| compound | space group | case | functional | remark | result | lab value |
|---|---|---|---|---|---|---|
| AlSb | - | thin film exposing the (110) face, about 9 Å thick, with P for the outermost Sb | r²SCAN | - | E_vac − E_CBM 4.26 eV | - |
| Sb2Se2Te | - | neutral Se vacancy (V_Se) (6-fold site) in a sheet, under -1.5% of biaxial strain in its plane, 35-atom cell | PBE | doubtful | E_vac − E_CBM 4.60 eV | - |
| FeB-type TiSi | Pnma | (100) surface, 9.7 Å film | PBEsol | - | work function 3.02 eV | - |
| In2SbBi | P4mm | ultrathin sheet, 2 layers | rVV10 | doubtful | DOS within ~0.2 eV of EF 0.271 states/eV per atom | - |
| 3R-WS2 | R3m | Mo atom occupying a W lattice site (Mo_W), 1 in 16 | PBE+D3(BJ) | - | substitution energy E_sub -0.19 eV | - |
| Sc2Te3 | R-3m | ultrathin sheet, 3 layers | MACE-MPA-0+D3(BJ) (machine-learned potential) | - | energy of cleavage 0.41 J/m² | - |
| L12 Pt3Ti(111) | - | 11.3 Å film | r²SCAN | - | theoretical electronic band gap 0.00 eV | - |
| ordered PdGe0.5Si0.5(010) | P21/m | 7.0 Å film | r²SCAN | doubtful: it includes the strain energy of another functional's geometry | surface formation energy 1.33 J/m² | - |
| ordered SnSe1.5S0.5 | - | Ga atom occupying a Sn lattice site (Ga_Sn) (next to 6 Se) in a sheet, 1 in 12 | PBE | - | largest local magnetic moment (spin contribution) 0.053 Bohr magnetons | - |
| Zn2CdMgO4 | I4/mmm | - | MACE-MPA-0 (machine-learned potential) | doubtful: the cell and its end members may not have kept one structure | ΔE_mix vs. P4/mmm MgZnO2 and P4/mmm CdZnO2 18.33 meV atom⁻¹ | - |
| Li4AuCuSb2 | R3m | (11-20) surface, 4.5 Å film | PET-MAD-S 1.6 (machine-learned potential) | - | surface formation energy 0.50 J/m² | - |
| FeMg3B8 | Cmmm | Mn atom occupying a Mg lattice site (Mn_Mg) (site 2 of 2), 1 in 6 | PBE | - | a-axis lattice constant 6.662 Å; cell length b 10.46 Å; lattice constant c 3.012 Å; mean dopant-site bond length (CN = 12) 2.378 Å; ΔV_atom/V_atom -2.172 % | - |
| VTaTi2O8 | P1 | - | PBE | - | volume 11.0 Å3/atom | - |
| B1 MgO | - | - | PBEsol | - | isotropic shear modulus μ (Hill approximation) 124.9 GPa; VRH Young's modulus 293.5 GPa; stiffness matrix element C11 285.3 GPa; stiffness matrix element C12 83.23 GPa; stiffness matrix element C44 143.9 GPa; Poisson's ratio (Hill) 0.175 | shear modulus 128 GPa, Young's modulus 320 GPa (cubic), C11 296.7 GPa (rocksalt (cubic periclase), single crystal, 300 K, Brillouin light scattering), C12 95.4 GPa (single crystal, 298 K), C44 148 GPa (single crystal, 298 K, adiabatic), Poisson's ratio 0.18 (298 K) |
| ordered InAs0.25P0.75 | P-43m | neutral P vacancy (V_P), 32-atom cell, from the pure elements | LDA | doubtful: it includes the strain energy of another functional's geometry | formation enthalpy 2.86 eV | - |
| Y2Sc3N5 | I4/mmm | - | PBE | - | formation energy from the elements -1.76 eV/atom | - |